formula; space group; system; functional; remark; highest-frequency Γ mode without LO–TO splitting [1/cm]; experimental value
BaAlGeH; P3m1; at 2 GPa; PBE+D3(BJ); without LO-TO splitting; 1283; BaAlGeH (P3m1) at ambient pressure: highest zone-centre phonon 1250 cm⁻¹ (powder, infrared and inelastic neutron scattering)
CaGaGeH; No. 156; -; PET-OMAD-S (machine-learned potential); without LO-TO splitting; 1177; -
AlB2-type yttrium diboride; No. 191; -; PBEsol; without LO-TO splitting; 626; -
rock-salt HfC; Fm-3m; +3% uniaxial strain along [001]; PBEsol; without LO-TO splitting; 465; -
F3LiPb; No. 221; -; PET-MAD-S 1.6 (machine-learned potential); without LO-TO splitting; 463; -
ordered Cd0.5Hg0.5S; No. 115; -; PET-MAD-S 1.6 (machine-learned potential); without LO-TO splitting; 273; -
ruthenium aluminide; No. 198; -; PBEsol; without LO-TO splitting; 407; -
AsB2Sb; No. 115; +3.6% (001) biaxial strain, out-of-plane dimension fixed; PBE+D4; without LO-TO splitting; 625; -
C3Hf2Ti; No. 164; -; r²SCAN; without LO-TO splitting; 690; -
zinc-blende aluminum arsenide; No. 216; under uniaxial strain of +1.5% in the [001] direction; SevenNet-0 (machine-learned potential); without LO-TO splitting; 288; unstrained AlAs (zinc blende, F-43m): highest zone-centre phonon 363 cm⁻¹ (Raman)
anti-NiAs-type niobium nitride; -; +2% (0001) biaxial strain, out-of-plane dimension fixed; PBE; without LO-TO splitting; 613; -
NaNbO2; No. 194; -; PBEsol; without LO-TO splitting; 685; -
calcium cyanamide; No. 166; fixed CdCN2 cell; PET-OMAD-S (machine-learned potential); without LO-TO splitting; 2109; unstrained CaCN2 (R-3m): highest zone-centre phonon 2031 cm⁻¹ (powder, IR absorption)
KLi2Sb; No. 225; -; PET-OMAD-S (machine-learned potential); without LO-TO splitting; 248; -
Janus SSeSn; No. 156; under biaxial strain of +3% in the (0001) plane; PBE+D3(BJ); without LO-TO splitting; 285; -
GeRu2Ti; No. 123; -; MACE-MPA-0 (machine-learned potential); without LO-TO splitting; 284; -